Compound	Space group	Theory	Remark	Result	measured
lutetium scandate	No. 194	r2SCAN meta-GGA	-	gap slope with pressure 1.6 meV/GPa; calculated gap slope with log volume -0.27 eV; calculated least direct gap slope with log volume -0.40 eV; hydrostatic bulk modulus 170 GPa	-
NdTeO3Br	No. 129	r²SCAN+rVV10	4f levels left out	gap slope with pressure -23.6 meV/GPa; calculated gap slope with log volume 0.99 eV; hydrostatic bulk modulus 42.1 GPa	-
Sr2CuRuO6	Cm	r2SCAN meta-GGA	-	gap slope with pressure 1.6 meV/GPa; calculated gap slope with log volume -0.24 eV; calculated least direct gap slope with log volume -0.17 eV; log moment slope with log volume -0.40; hydrostatic bulk modulus 147 GPa	-
Li4Sr3Ge2N6	No. 12	r2SCAN meta-GGA	-	gap slope with pressure 52.7 meV/GPa; calculated gap slope with log volume -4.79 eV; hydrostatic bulk modulus 90.8 GPa	-
Ag2Cu2TeO6	No. 12	r2SCAN meta-GGA	-	gap slope with pressure -38.3 meV/GPa; calculated gap slope with log volume 1.53 eV; log moment slope with log volume -0.07; hydrostatic bulk modulus 40.0 GPa	-
silver(I) fluorosulfate	No. 4	r2SCAN meta-GGA	-	gap slope with pressure -21.0 meV/GPa; calculated gap slope with log volume 0.56 eV; calculated least direct gap slope with log volume 0.35 eV; hydrostatic bulk modulus 26.9 GPa	-
CaFeSi2O6	C2/c	r²SCAN+U	-	gap slope with pressure 9.5 meV/GPa; calculated gap slope with log volume -1.07 eV; calculated least direct gap slope with log volume -0.99 eV; log moment slope with log volume 0.02; hydrostatic bulk modulus 112 GPa	bulk modulus = 120.4 GPa (Brillouin scattering)
C4H8BNaO4	C2/c	r²SCAN+rVV10	-	gap slope with pressure 153 meV/GPa; calculated gap slope with log volume -1.79 eV; calculated least direct gap slope with log volume -1.79 eV; hydrostatic bulk modulus 11.7 GPa	-
MnW3(PO4)6	No. 146	r²SCAN+U	-	gap slope with pressure -18.4 meV/GPa; calculated gap slope with log volume 1.19 eV; calculated least direct gap slope with log volume 1.14 eV; log moment slope with log volume 0.00; hydrostatic bulk modulus 64.7 GPa	-
SrSnTe2	R-3m	r²SCAN+rVV10	-	gap slope with pressure -17.5 meV/GPa; calculated gap slope with log volume 0.71 eV; calculated least direct gap slope with log volume 0.71 eV; hydrostatic bulk modulus 40.4 GPa	-
Ca2ScF7	No. 14	r2SCAN meta-GGA	-	gap slope with pressure 11.7 meV/GPa; calculated gap slope with log volume -0.97 eV; calculated least direct gap slope with log volume -0.78 eV; hydrostatic bulk modulus 83.2 GPa	-
SbNSe	No. 14	r²SCAN+rVV10	-	gap slope with pressure -246 meV/GPa; calculated gap slope with log volume 1.45 eV; calculated least direct gap slope with log volume 2.32 eV; hydrostatic bulk modulus 5.9 GPa	-
sodium aluminum tungstate	No. 15	r2SCAN meta-GGA	-	gap slope with pressure -0.7 meV/GPa; calculated gap slope with log volume 0.03 eV; hydrostatic bulk modulus 35.7 GPa	-
Sr2ZnSbAs	No. 36	r²SCAN+rVV10	-	gap slope with pressure -20.7 meV/GPa; calculated gap slope with log volume 0.81 eV; calculated least direct gap slope with log volume 0.61 eV; hydrostatic bulk modulus 39.0 GPa	-
MgHg2S3	No. 44	r²SCAN+rVV10	-	gap slope with pressure 35.6 meV/GPa; calculated gap slope with log volume -2.18 eV; calculated least direct gap slope with log volume -2.18 eV; hydrostatic bulk modulus 61.3 GPa	-
lanthanum oxyorthosilicate	No. 14	r2SCAN meta-GGA	-	gap slope with pressure 7.4 meV/GPa; calculated gap slope with log volume -0.70 eV; hydrostatic bulk modulus 94.6 GPa	-